Calculated properties

Crystal & Space group & Case & experimental value & Theory & Result \\
\hline
Fe5Pt2PdNi2 & P4mm & Mo substituting for Fe (next to 4 Fe and 8 Ni), 10% Mo & - & PBEsol & DOS near E$_F$ (about ±0.4 eV) 0.889 states/eV per atom; spin polarization near E$_F$ -34.79 %; net spin magnetic moment per cell 27.05 Bohr magnetons; highest spin magnetic moment among all atomic sites 2.841 Bohr magnetons \\
NbMoPt$_{14}$ & P4/mmm & neutral vacancy on the Pt sublattice (site 5 of 5), 32 atoms per supercell & - & PBEsol & DOS near E$_F$ (about ±0.4 eV) 0.887 states/eV per atom \\
Ni$_5$Al & P$\bar{6}$2m & (10$\bar{1}$0) surface plane, slab thickness = 14.9 Å & - & r2SCAN & surface formation energy 2.5 J/m2 \\
Y$_2$Hf$_3$Zn$_2$ & R3m & Cd substituting for Zn (next to 4 Hf, 4 Y and 3 Zn), substitution level 1/8 & - & HSE06 & DOS near E$_F$ (about ±0.4 eV) 0.538 states/eV per atom \\
monoclinic tricobalt tetraselenide & - & - & a = 12.1, b = 3.57, c = 6.18 Å (powder, diffraction, on the paper's own axes); Co3Se4 (bornhardtite, Fd-3m): density 6.17 g/cm³ & r2SCAN & crystal density 6.959 g/cm3; average nearest-neighbor distance 2.396 angstrom; cell length a 12.28 angstrom; lattice constant b 3.582 angstrom; c 6.176 angstrom; conventional unit-cell parameter β 120.1 deg \\
Lu$_4$Se$_3$S & Pm$\bar{3}$m & neutral vacancy on the Lu sublattice (next to 6 Se), 32 atoms per supercell & - & PBEsol & DOS near E$_F$ (about ±0.4 eV) 0.416 states/eV per atom \\
Ag3PO4 & R3c & - & Ag3PO4 (P-43n): volume 13.68 Å³/atom (diffraction) & MACE-MPA-0 (machine-learned potential) & average volume per atom 15 A^3/atom \\
ScPtSn & - & (10-10) film, about 8 Å thick, with Pd for the outermost Pt & - & r2SCAN & work function Φ 4.6 eV \\